DFT results

Pb4SSeTe2 (Pm, monoclinic) was studied in HSE06, where its calculated lowest direct band-gap energy E_dir equals 0.800 eV.
SnZnTe2 (P3m1) was studied in PBE0-1/3, where its calculated lowest direct band-gap energy E_dir equals 1.680 eV.
Within revTPSS, ordered Sc0.75In0.25N (Pmmm, orthorhombic) ((010) in-plane biaxial strain of +1.2%) is found to have a calculated lowest direct band-gap energy E_dir of 0.686 eV.
Zn4CdMg3Se8 (P3m1, trigonal) (keeping the Mg3CdZn4S8 lattice) was studied in DD-r²SCANH, where its calculated lowest direct band-gap energy E_dir equals 3.097 eV.
Within HSE06, TaCs2OF5 (I4mm, tetragonal) is found to have a calculated lowest direct band-gap energy E_dir of 6.927 eV.
HfSi5C6 (R3, rhombohedral) ((0001) in-plane biaxial strain of +1.5%) was studied in DSH, where its calculated lowest direct band-gap energy E_dir equals 3.201 eV.
As measured, NaSbS2 (alloy, Fm-3m) has a smallest direct gap of 2.0 eV (film, optical absorption). Within LDA, sodium metathioantimonite (NaSbS2) (C2/c, monoclinic) (remark: doubtful: the gap is so narrow that the bands may be crossed or inverted) is found to have a calculated lowest direct band-gap energy E_dir of 0.202 eV.
ordered Hf0.5Ti0.5O2 (P2/c, monoclinic) was studied in HSE06, where its calculated lowest direct band-gap energy E_dir equals 4.504 eV.